[r2SCAN] GdTl3 (Pm-3m): calculated energy gap = 0.0 eV
[r²SCAN, for the best-conducting or the mean polarisation] CaNi2Cu3 (Cmmm): first plasmon energy Ep (best-conducting or mean polarisation) = 7.63 eV
[anisotropic Eliashberg theory in r²SCAN] orthorhombic Y5As4S (Immm): r2SCAN superconducting critical temperature from the anisotropic Eliashberg equations with any spin–orbit coupling (SOC) correction applied = 0.0 K
[r²SCANh] 2H-CuScO2 (P63/mmc) (remark: without LO-TO splitting): ω_max(Γ) = 756 cm-1
[r2SCAN] monoclinic SnIrTe (tin iridium telluride) (P2_1/c): formation energy from the elements = -0.4 eV/atom
[HSE06] trigonal GaSiO3 (P-31m), temperature: 300: highest principal lattice thermal conductivity at 300 K from the Peierls–Boltzmann equation with the HSE06 hybrid functional = 50.75 W/(m·K), directionally averaged lattice thermal conductivity κL of the isotopically pure crystal at 300 K from the HSE06 phonon BTE = 44.69 W/(m·K), relative contribution of four-phonon processes to the scattering of heat-carrying modes at 300 K, from the Boltzmann transport equation with HSE06 = 2.5 %, phonon MFP at 50% of cumulative κL at 300 K from the HSE06 Boltzmann transport equation = 309.8 nm, a-axis lattice thermal conductivity at 300 K (BTE, HSE06) = 50.75 W/(m·K), lattice thermal conductivity along the b axis at 300 K from the Boltzmann transport equation with HSE06 = 50.75 W/(m·K)
[r2SCAN] wolframite-type InNbO4: volume = 12 Å³ per atom; vs measured: volume 11.96 Å³/atom (diffraction)
[r²SCAN+DMFT at 600 K with a fixed double counting, paramagnetic, with an assumed rate for phonons] orthorhombic Fe3Ni intermetallic (Cmmm): DMFT-calculated specific electrical resistance at 600 K = 69 μΩ cm, Seebeck coefficient S at T = 600 K from dynamical mean-field theory = 2 uV/K
[G0W0@r²SCAN (with r²SCAN's spin-orbit coupling added)] trigonal Sn2Sb2Te5 (P-3m1): smallest direct bandgap in single-shot GW (G₀W₀) with spin–orbit effects = 0.44 eV, smallest vertical gap minus band gap by single-shot GW including spin-orbit effects = 0.03 eV
[r2SCAN] tetragonal Ba10Sb4O3 (I4/mmm), (110) face: work function = 2.2 eV
[r²SCAN+rVV10, with HSE06's ε∞] tetragonal Ca4MnTe5 (calcium manganese telluride) (I-4): static k value = 6
[phonons at Γ and the response to a field (r²SCAN+rVV10)] monoclinic MgHg2Te3 (magnesium mercury telluride) (Cc): DC dielectric constant specified in the AMSET settings = 15.4, polar phonon effective energy ħω_eff = 13 meV
[r2SCAN] W2Fe21C6 (Fm-3m): formation energy from the elements = 0.1 eV/atom
[r2SCAN] tetragonal K3Ta2O7 (potassium tantalum oxide) (I4/mmm) (remark: the magnetic order is undecided): largest atomic magnetic moment = 0.39 μB, saturation magnetization = 0.07 T, absolute value of the spin polarization at EF = 96 %, energy by which FM order is favored over the best competing order = 0.0 meV per magnetic atom
[optB86b-vdW] tetragonal BaMg2Si2 (barium magnesium silicide) (I4/mmm): net magnetization = 0.0 Bohr magnetons per atom
[phonons alone in r²SCAN, at 300 K] trigonal YZr2N3 (yttrium zirconium nitride) (P-3m1): electron mean free path λ at 300 K (r2SCAN, with any SOC correction) = 6.4 nm, intrinsic (phonon-limited) resistivity ρe-ph at T = 300 K (r²SCAN plus SOC correction, if any) = 18.89 μΩ cm